{"compound": "Dy2O2S", "space_group": "P63/mmc", "method": "DD-r²SCANH", "remark": "4f levels left out", "theoretical VBM–CBM gap [eV]": 4.60}
{"compound": "orthorhombic Rb₂AgVTe₄", "space_group": "Fddd, orthorhombic", "method": "r²SCAN+rVV10", "formation energy [eV per atom]": -0.69}
{"compound": "rhombohedral Bi₃S₄", "space_group": "R3̄m, rhombohedral", "method": "r²SCAN+rVV10", "ρ_calc [g/cc]": 6.84, "ΔE vs. competing phases [meV per atom]": 113, "cohesive energy per atom [eV per atom]": 3.17, "total DOS at the Fermi energy [per eV per atom]": 0.32}
{"compound": "hexagonal Ca₂MgTe₃", "space_group": "P6₃/mmc, hexagonal", "method": "r²SCAN+rVV10", "bulk modulus B_0 [GPa]": 45}
{"compound": "rhombohedral MnTa(PO₄)₃", "space_group": "R3̄, rhombohedral", "method": "r²SCAN+U", "ρ_calc [g/cc]": 3.93, "ΔE vs. competing phases [meV per atom]": -3}
{"compound": "triclinic AgAlGeS₄", "space_group": "P1, triclinic", "method": "HSE06", "theoretical direct gap E_g^dir [eV]": 3.15, "bandgap calculated with spin–orbit coupling (SOC) [eV]": 3.04, "ρ_calc [g/cc]": 3.37, "ΔE vs. competing phases [meV per atom]": 22}
{"compound": "Al2Zr2S2F7", "space_group": "I4/mmm", "method": "r2SCAN", "bulk modulus B_0 [GPa]": 117}
{"compound": "NdCuO3", "space_group": "R-3c", "method": "r2SCAN", "ρ_calc [g/cc]": 7.61, "ΔE vs. competing phases [meV per atom]": -3}
{"compound": "DyPt3Si2", "space_group": "C2/m", "system": "(001) surface", "method": "r2SCAN", "workfunction [eV]": 3.27}
{"compound": "orthorhombic Ba₅Sc₆O₁₄", "space_group": "Cmc2₁, orthorhombic", "method": "r2SCAN", "magnetization M [Bohr magnetons per atom]": 0.00}
{"compound": "hexagonal ordered BeSe₀.₂₅S₀.₇₅", "space_group": "P6₃mc, hexagonal", "system": "substitutional P impurity at the S site", "method": "the study of a defect (r²SCAN, along one configuration coordinate)", "width of the acceptor-related luminescence band at room temperature [eV]": 0.45, "Huang-Rhys factor of the defect": 7.4}
{"compound": "orthorhombic ordered CuSe₀.₅S₀.₅", "space_group": "Pna2₁, orthorhombic", "method": "r2SCAN", "ρ_calc [g/cc]": 5.31, "ΔE vs. competing phases [meV per atom]": 35, "cohesive energy per atom [eV per atom]": 3.53, "total DOS at the Fermi energy [per eV per atom]": 0.72}
{"compound": "hexagonal Rb₂PtSn₃", "space_group": "P6̄2m, hexagonal", "method": "r²SCAN+rVV10", "formation energy [eV per atom]": -0.32}
{"compound": "MgNb2Ir2Zn3", "space_group": "I-42d", "system": "(001) surface", "method": "r2SCAN", "surface formation energy [J/m2]": 1.79}
{"compound": "tetragonal Zn₂SnSiAs₄", "space_group": "I4̄, tetragonal", "method": "r2SCAN", "bulk modulus B_0 [GPa]": 69}
{"compound": "orthorhombic Be₂GeSiN₄", "space_group": "Pmn2₁, orthorhombic", "method": "r2SCAN", "ρ_calc [g/cc]": 4.16, "ΔE vs. competing phases [meV per atom]": 1, "cohesive energy per atom [eV per atom]": 5.49}
{"compound": "rhombohedral AgPtO₃", "space_group": "R3̄, rhombohedral", "method": "r2SCAN", "ρ_calc [g/cc]": 9.22, "ΔE vs. competing phases [meV per atom]": 64, "cohesive energy per atom [eV per atom]": 3.79, "total DOS at the Fermi energy [per eV per atom]": 0.51}
{"compound": "InWO4", "space_group": "Cmmm", "system": "(010) surface, on: anion, u: W 1", "method": "r²SCAN+U with 1 eV on W", "energy of adsorption E_ad of H bound to an anion [eV]": 0.00}
{"compound": "tetragonal Ti₃S", "space_group": "P4/nmm, tetragonal", "method": "PBEsol", "ρ_calc [g/cc]": 4.63, "ΔE vs. competing phases [meV per atom]": 236, "total DOS at the Fermi energy [per eV per atom]": 1.15}
{"compound": "rhombohedral Mg₂InTaO₆", "space_group": "R3, rhombohedral", "method": "r2SCAN", "theoretical VBM–CBM gap [eV]": 4.28}
{"compound": "monoclinic YNiF₅", "space_group": "C2/c, monoclinic", "method": "r2SCAN", "shear modulus [GPa]": 39, "Young's modulus (Y) [GPa]": 103}
{"compound": "(301)-oriented orthorhombic Ni₃P surface", "space_group": "Pnma, orthorhombic", "system": "nonmagnetic calculation", "method": "r²SCAN+rVV10", "workfunction [eV]": 5.03}
{"compound": "YMo5ReSe8", "space_group": "P1", "method": "r2SCAN", "formation energy [eV per atom]": -0.83}
{"compound": "(101)-oriented monoclinic MgNiIr₅CdB₂ surface", "space_group": "P2/m, monoclinic", "system": "nonmagnetic calculation", "method": "r2SCAN", "remark": "perhaps lowered by a distortion", "surface formation energy [J/m2]": 2.06}
{"compound": "(010)-oriented orthorhombic Sr₄NiOsO₈ surface", "space_group": "Cmmm, orthorhombic", "method": "r2SCAN", "workfunction [eV]": 2.75}
{"compound": "(201)-oriented tetragonal SrY₂Ge₄O₁₂ surface", "space_group": "P4/nbm, tetragonal", "method": "r2SCAN", "remark": "may be polar", "surface formation energy [J/m2]": 1.30}
{"compound": "L10 NiPt", "space_group": "P4/mmm, tetragonal", "experiment": "Ni0.5Pt0.5 (alloy, Fm-3m): ordered moment 0.28 μB (for Ni, magnetic diffuse neutron scattering); NiPt (disordered, Fm-3m): saturation moment per atom 0.25 μB (disordered, vibrating sample magnetometer)", "method": "OFR2", "highest magnetic moment on any atom [μ_B]": 0.77, "μ_0M [T]": 0.48, "magnitude of the spin polarization at the Fermi level [%]": 57, "energy advantage of parallel spin alignment over the best alternative arrangement [meV per magnetic atom]": 31}
{"compound": "triclinic LaBi₁₅W₈O₄₈", "space_group": "P1, triclinic", "method": "r²SCAN+rVV10", "shear modulus [GPa]": 54, "Young's modulus (Y) [GPa]": 128}
{"compound": "(010)-oriented orthorhombic ZrSi surface", "space_group": "Pnma, orthorhombic", "method": "r2SCAN", "workfunction [eV]": 3.51}
{"compound": "Sr2Si3O8", "space_group": "P21", "method": "G₀W₀@r²SCAN, before the exciton", "theoretical E_g (G0W0, no excitonic correction) [eV]": 7.65}
{"compound": "Li2InTe2", "space_group": "P-3m1", "method": "r2SCAN", "cell volume per atom [A^3/atom]": 26.3}
{"compound": "monoclinic In₃Se₄S", "space_group": "Cm, monoclinic", "method": "r²SCAN+rVV10", "formation energy [eV per atom]": -0.59}